First-principles data

ordered Sn₀.₂₅Ge₀.₂₅Si₀.₅O₂ in Pm, no. 6, +1.5% biaxial strain in the (001) plane by rigid-ion Morse (force field) → atomic volume 9.6 Å³ per atom
NdCoNi₂B₄ in Pm, no. 6 by SevenNet-l3i5 (machine-learned potential) → atomic volume 10.6 Å³ per atom
TaMoCo₄Ni₂ in Amm2, no. 38, +1.6% biaxial strain in the (010) plane by DFT (LDA) → atomic volume 11.4 Å³ per atom
Rb₂FCl in Pma2, no. 28 by DFT-PBE → atomic volume 33.1 Å³ per atom
B2 platinum manganese in Pm3̄m, no. 221 by PET-OMat-S (machine-learned potential) (remark: not the ground state) → atomic volume 15.2 Å³ per atom; vs experimental value: MnPt (P4/mmm): volume = 14.66 Å³/atom (diffraction)
Na₂Zn₂CSe in P4mm, no. 99, -1.2% uniaxial strain along [001] by DFT-PBEsol → atomic volume 17.0 Å³ per atom
lithium hexafluoroplatinate(IV) in P4₂/mnm, no. 136, +3% biaxial strain in the (001) plane by DFT-PBE → atomic volume 12.1 Å³ per atom; vs experimental value: unstrained Li2PtF6 (P42/mnm): volume = 10.93 Å³/atom (150 K, diffraction)
cubic double perovskite Sr₂GaSbO₆ by PET-MAD-S 1.6+D3(BJ) (machine-learned potential) → atomic volume 12.1 Å³ per atom
ordered Mg₀.₅Zn₀.₅O in P6̄m2, no. 187, -0.75% biaxial strain in the (10-10) plane by PBE+U → atomic volume 11.2 Å³ per atom
WMoCuAl₅ in P4/mmm, no. 123, +3% biaxial strain in the (110) plane by DFT-PBE → atomic volume 15.6 Å³ per atom
KYTi₂O₆ in Amm2, no. 38 by MACE-MPA-0+D3(BJ) (machine-learned potential) → atomic volume 11.8 Å³ per atom
rock-salt NaBr in Fm-3m by PET-MAD-S 1.6 (machine-learned potential) → atomic volume 26.3 Å³ per atom; vs experimental value: volume = 26.65 Å³/atom (305 K, diffraction)
lead chloride in P6₃mc, no. 186 by rev-vdW-DF2 → atomic volume 30.6 Å³ per atom; vs experimental value: PbCl2 (Pnma): volume = 25.91 Å³/atom (diffraction)
scandium nitride in P6₃/mmc, no. 194 by MACE-MPA-0+D3(BJ) (machine-learned potential) → atomic volume 13.1 Å³ per atom; vs experimental value: ScN (Fm-3m): volume = 11.39 Å³/atom (diffraction)
FeCoPt₂ in F4̄3m, no. 216 by DFT (r2SCAN) → atomic volume 14.0 Å³ per atom
V₃GeN in Cmcm, no. 63, at 5 GPa by PET-MAD-S 1.6 (machine-learned potential) → atomic volume 11.4 Å³ per atom